compound & space group & system & theory & remark & EA [eV] & observed \\
\hline
hydrophilite (CaCl$_{2}$) & - & (010) surface, 13.0 Å thick film & HSE06@PBE & - & 2.10 & - \\
In2SeS & - & sheet & DFT (PBE) & doubtful & 4.70 & - \\
InGa2N3 & Imm2 & (010) surface, 10.0 Å film & rev-vdW-DF2 & - & 5.28 & - \\
BiSbTe$_{3}$ & #160 & 2D sheet, number of layers: 2 & r2SCAN+rVV10 & doubtful & 4.25 & - \\
Mg$_{3}$P$_{2}$(11$\bar{2}$0) slab & #164 & 10.3 Å thick film & PBEsol+D3 & - & 3.41 & - \\
Cd$_{2}$ZnTe$_{3}$(11$\bar{2}$0) slab & #156 & 4.5 Å thick film & HSE06 hybrid DFT & - & 2.96 & - \\
Si$_{2}$N$_{2}$O & - & (110) surface slab, thickness of about 14 Å, with substitution of the outermost N by Sb & AM05 & - & 4.20 & - \\
In$_{3}$AlGaN$_{2}$As$_{3}$(010) slab & #8 & 7.8 Å thick film & HSE03 & - & 4.14 & - \\
GaN(10$\bar{1}$0) slab & - & 8.4 Å thick film & DFT-LDA & - & 4.57 & electron affinity 4.06 eV ((10-10) face, scanning tunnelling spectroscopy in vacuum) \\
β-Ga$_{2}$O$_{3}$(100) slab & #12 & 17.9 Å thick film & HSE06@PBE & - & 4.36 & electron affinity 4 eV (single crystal, (100) face, photoemission spectroscopy) \\
CdI$_{2}$ & - & Al$_{\mathrm{Cd}}$ center in a sheet, +2.25% in-plane biaxial strain, 25% Al doping & r2SCAN meta-GGA & - & 4.31 & - \\
chalcopyrite CuInSe$_{2}$(110) slab & - & 8.3 Å thick film & DFT (PBE) & - & 4.41 & CuInSe2 (I-42d): electron affinity 4.58 eV \\
BiInSe3 & - & Ga substituting for In in a sheet, under -0.8% of biaxial strain in its plane, 1 in 7 & DFT-LDA & doubtful & 5.12 & - \\
GaP & - & (110) surface slab, thickness of about 8 Å, with substitution of the outermost P by As & HSE06 hybrid DFT & - & 3.78 & - \\
GeSiO$_{4}$(010) slab & #65 & 9.2 Å thick film & PBE+D3(BJ) & - & 5.56 & - \\
Al$_{2}$AsSb(11$\bar{2}$0) slab & #156 & 6.3 Å thick film & DFT (PBE) & - & 4.61 & - \\
WS$_{2}$ & - & neutral V$_{\mathrm{W}}$ center in a sheet, periodic cell with 36 atoms & HSE06 hybrid DFT & - & 5.23 & - \\
Sb2Se3 & Pnma & sheet, 2 layers & HSE06@PBE & - & 4.03 & Sb2Se3 (Pnma): electron affinity 4.15 eV \\
PbCl$_{2}$ & - & Te$_{\mathrm{Cl}}$ center in a sheet, 4.17% Te doping & HSE06 hybrid DFT & doubtful & 6.23 & - \\
MgSn$_{5}$O$_{6}$ & #8 & 2D sheet, number of layers: 2 & PBE+D3(BJ) & doubtful & 3.23 & - \\
HfS$_{2}$ & - & 2D sheet & optB86b-vdW & - & 5.96 & - \\
nantokite (CuCl) & - & (110) surface, 5.6 Å thick film & DFT (PBE) & - & 3.80 & - \\
TiMoTe$_{2}$Se$_{2}$ & - & 2D sheet & DFT-LDA & - & 5.26 & - \\
MgZnPI(11$\bar{2}$0) slab & #156 & 6.4 Å thick film & DFT (PBEsol) & - & 3.62 & - \\